Calculated properties

Task: estimate the DFT-PBE result for CaBe2Ge2-type As2NdNi2 (remark: 4f moments left out).
Answer: net spin moment 0.00 μB per atom

Q: What does DFT-r2SCAN give for Na$_{2}$Os$_{2}$O$_{9}$ in #148?
A: The volume per atom is 14.9 Å³ per atom.

Task: estimate the DFT-r2SCAN result for W2Ni3Si in P63/mmc.
Answer: volume per atom 12.0 Å³ per atom

Q: What does DFT-PBE give for Ti$_{4}$Re$_{3}$Ru in #229?
A: The volume per atom is 15.0 Å³ per atom.

Task: estimate the r2SCAN+rVV10 result for antifluorite Rb$_{2}$S.
Answer: density 2.95 g/cc, formation energy with respect to competing phases -423 meV/atom and cohesion energy 2.81 eV/atom
When Rb2S (Fm-3m) is measured, the density is 2912 kg/m³, or 2.912 g/cm³ (298 K) and the cohesive energy is 191.1 kcal/mol (experimental atomization energy per formula unit).

Task: estimate the r2SCAN+U result for RbMnF$_{4}$ in #14 (remark: the magnetic order is undecided).
Answer: largest site-resolved magnetic moment 3.29 μ_B, saturation magnetic polarisation J$_{s}$ 0.50 T and E(lowest non-FM order) − E(FM) 0.0 meV per magnetic atom
Experimentally, RbMnF4 (phase not stated) has an ordered moment of 2.97 μB (for Mn, 1.5 K, neutron powder diffraction).

Q: What does DFT-PBE give for Ce2Co3Ga in R-3m?
A: The net spin moment is 0.00 μB per atom.

Q: What does DFT-r2SCAN give for Ba(ClO$_{3}$)$_{2}$ in #43?
A: The computed bandgap energy is 5.88 eV.

Task: estimate the DFT-PBE result for Mg$_{2}$Nb$_{4}$O$_{7}$ in #123.
Answer: formation energy per atom -2.27 eV/atom

Q: What does DFT-r2SCAN give for BaMnFeOSe$_{2}$ in #11?
A: The net spin moment is 0.00 μB per atom.

Task: estimate the DFT-r2SCAN result for BaMnZnP$_{2}$ in #119.
Answer: volume per atom 21.3 Å³ per atom

Q: What does DFT-PBE give for Rb2CuTaSe4 in Fddd?
A: The volume per atom is 32.8 Å³ per atom.
Measurements on Rb2CuTaSe4 (Fddd) find a volume of 31.01 Å³/atom (diffraction).